crystal, space group, system, functional, "computed direct gap Eg,dir [eV]", observed
SnGeO2, Cmc21, pressure: 4 GPa, HSE06@PBE, 2.607, -
InGa5Al2N8, Cm, -, PBE+D3(BJ), 1.672, -
Sb2PClI2, Pmc21, -, HSE06@PBE, 1.253, -
rock-salt NaF, Fm-3m, -, PBE+D3, 6.295, band gap = 11.5 eV
Li6S2HI, C2, (001)-plane biaxial strain: +3%, PBEsol+D3, 3.572, -
ZnPtF6, R-3, "under uniaxial strain of +1% in the [11-20] direction, other dimensions fixed", WC, 2.061, -
YAlO3, R-3c, +1.5% biaxial strain in the (0001) plane, PW91, 4.870, -
Sc2InGaO6, P-6m2, -, GGA-PBEsol, 2.571, -
NaNbO2, P63/mmc, -, HSE, 2.459, -
zinc-blende HfC, F-43m, -, MS2, 0.371, -
Cd2SSe, P-4m2, -, HSE, 1.676, -
SnGe2SiO8, P-1, -1% biaxial strain in the (001) plane, r²SCAN+rVV10, 2.691, -